{"compound": "monoclinic Ni5Ir", "space_group": "No. 12", "method": "PBEsol", "net moment [μB/atom]": 0.51}
{"compound": "CaLaGa2", "space_group": "Amm2", "method": "r2SCAN", "net moment [μB/atom]": 0.00}
{"compound": "orthorhombic LaAuZn3", "space_group": "No. 63", "method": "r2SCAN", "net moment [μB/atom]": 0.00}
{"compound": "CaCu5-type YCo5", "method": "r2SCAN", "net moment [μB/atom]": 1.32, "observed": "saturation moment per atom = 1.402 μB (CaCu5 type hexagonal, single crystal, 4 K, SQUID magnetometry)"}
{"compound": "Sr2LaO3", "space_group": "Immm", "method": "r2SCAN", "net moment [μB/atom]": 0.00}
{"compound": "tetragonal Hf2Ga", "space_group": "No. 140", "method": "r2SCAN+rVV10", "net moment [μB/atom]": 0.00}
{"compound": "monoclinic Mg8Tl", "space_group": "No. 12", "method": "r2SCAN", "net moment [μB/atom]": 0.00}
{"compound": "tetragonal FeIr8", "space_group": "No. 139", "method": "r2SCAN", "net moment [μB/atom]": 0.20}
{"compound": "orthorhombic nickel(II) selenate", "space_group": "No. 63", "method": "r2SCAN+U+rVV10", "net moment [μB/atom]": 0.00}
{"compound": "orthorhombic HfSnO4", "space_group": "No. 65", "method": "r2SCAN", "net moment [μB/atom]": 0.00}
{"compound": "monoclinic ScCo3Zn9", "space_group": "No. 12", "method": "r2SCAN", "remark": "the magnetic order is undecided", "net moment [μB/atom]": 0.32}
{"compound": "monoclinic SnW7Si16O48", "space_group": "No. 5", "method": "r2SCAN+U", "remark": "the magnetic order is undecided", "net moment [μB/atom]": 0.19}
{"compound": "triclinic LiAg23S8F8", "space_group": "No. 1", "method": "r2SCAN", "net moment [μB/atom]": 0.00}
{"compound": "Ni2CuIn", "space_group": "Fm-3m", "method": "r2SCAN", "net moment [μB/atom]": 0.00}
{"compound": "orthorhombic KLu2CuS4", "space_group": "No. 63", "method": "r2SCAN", "net moment [μB/atom]": 0.00}
{"compound": "monoclinic Zr5Se2S4", "space_group": "No. 12", "method": "r2SCAN", "net moment [μB/atom]": 0.00}
{"compound": "Mn2C", "space_group": "Pnnm", "method": "r2SCAN", "net moment [μB/atom]": 1.77}
{"compound": "tetragonal Ca3BeON2", "space_group": "No. 123", "method": "HSE06", "net moment [μB/atom]": 0.00}
{"compound": "triclinic Nb2MoO8", "space_group": "No. 1", "method": "HSE06", "net moment [μB/atom]": 0.00}
{"compound": "Mg4Al3Cr4AsS16", "space_group": "P2/m", "method": "r2SCAN", "net moment [μB/atom]": 0.00}
{"compound": "tetragonal ZrTa3C4", "space_group": "No. 139", "method": "LDA", "net moment [μB/atom]": 0.00}
{"compound": "orthorhombic Th3Cu11", "space_group": "No. 71", "method": "r2SCAN+rVV10", "net moment [μB/atom]": 0.00}
{"compound": "Ho4Pd10Ga21", "space_group": "C2/m", "method": "r2SCAN", "remark": "4f moments left out", "net moment [μB/atom]": 0.00}
{"compound": "orthorhombic Nb2RuIr3", "space_group": "No. 65", "method": "r2SCAN", "net moment [μB/atom]": 0.00}